[r²SCAN] ZnHg₂BiI₃ (Pm): D_calc = 6.133 g/cc, average nearest-neighbor distance = 2.759 angstrom, unit cell dimension a = 7.608 angstrom, lattice parameter b = 4.899 angstrom, c = 7.690 angstrom, lattice parameter β (conventional cell) = 93.79 degrees
[r²SCAN] FeNiTi₂O₆ (R3): D_calc = 4.995 g/cc, average nearest-neighbor distance = 1.921 angstrom, unit cell dimension a = 5.071 angstrom, c = 13.72 angstrom, average bond length from Ni to its 6 closest atoms = 2.066 angstrom, average bond length from Fe to its 6 closest atoms = 2.097 angstrom
[HSE06] Sr₄NiS₆ (R-3c): D_calc = 3.823 g/cc, average nearest-neighbor distance = 2.579 angstrom, unit cell dimension a = 11.33 angstrom, c = 14.09 angstrom, average bond length from Sr to its 6 closest atoms = 2.997 angstrom
[r²SCAN] In₃WO₃F₃ (R3): D_calc = 6.045 g/cc, average nearest-neighbor distance = 2.149 angstrom, unit cell dimension a = 6.602 angstrom, c = 13.83 angstrom, average bond length from In to its 6 closest atoms = 2.769 angstrom
[r²SCAN] Y6PSb5 (C2/m): D_calc = 5.653 g/cc, average nearest-neighbor distance = 2.989 angstrom, unit cell dimension a = 7.510 angstrom, lattice parameter b = 12.99 angstrom, c = 7.497 angstrom, lattice parameter β (conventional cell) = 109.5 degrees
[PBEsol] Mg₅InGa₂ (C222): D_calc = 3.803 g/cc, average nearest-neighbor distance = 3.025 angstrom, unit cell dimension a = 6.078 angstrom, lattice parameter b = 8.811 angstrom, c = 6.129 angstrom, average bond length from In to its 12 closest atoms = 3.082 angstrom
[r²SCAN] K2MgZrSeS3 (Pm): D_calc = 3.208 g/cc, average nearest-neighbor distance = 2.746 angstrom, unit cell dimension a = 6.750 angstrom, lattice parameter b = 3.862 angstrom, c = 7.667 angstrom, lattice parameter β (conventional cell) = 107.2 degrees
[r²SCAN] Mg3CdPdPtCu6 (R3m): D_calc = 8.113 g/cc, average nearest-neighbor distance = 2.601 angstrom, unit cell dimension a = 4.879 angstrom, c = 25.86 angstrom, average bond length from Mg to its 16 closest atoms = 2.972 angstrom, average bond length from Cd to its 16 closest atoms = 2.975 angstrom
[r²SCAN] La₄Au₆CuAgAl₈ (I-42m): D_calc = 8.570 g/cc, average nearest-neighbor distance = 2.705 angstrom, unit cell dimension a = 6.276 angstrom, c = 20.90 angstrom, average bond length from Ag to its 4 closest atoms = 2.686 angstrom, average bond length from Cu to its 4 closest atoms = 2.477 angstrom
[PBEsol] Au9CuAg2 (Cmmm): D_calc = 17.21 g/cc, average nearest-neighbor distance = 2.812 angstrom, unit cell dimension a = 3.989 angstrom, lattice parameter b = 12.16 angstrom, c = 8.164 angstrom, average bond length from Cu to its 12 closest atoms = 2.812 angstrom
[PBEsol] geikielite (MgTiO3) (R-3): D_calc = 3.909 g/cc, average nearest-neighbor distance = 1.900 angstrom, unit cell dimension a = 5.051 angstrom, c = 13.86 angstrom, average bond length from Mg to its 6 closest atoms = 2.101 angstrom [lab value: density = 3.84 g/cm³ (rhombohedral), a = 5.054, c = 13.898 Å (ilmenite, ceramic, hexagonal setting, X-ray diffraction)]
[r²SCAN] Mo₈CP₃ (P422): D_calc = 8.917 g/cc, average nearest-neighbor distance = 2.389 angstrom, unit cell dimension a = 5.608 angstrom, c = 5.167 angstrom, average bond length from P to its 10 closest atoms = 2.500 angstrom, average bond length from C to its 10 closest atoms = 2.404 angstrom